Simulation summary

When HgTe (F-43m) is measured, the volume is 34.01 Å³/atom (diffraction). At the PET-OMAD-S+D3(BJ) (machine-learned potential) level, HgTe [F-43m] shows a cell volume per atom of 33 Å³/atom.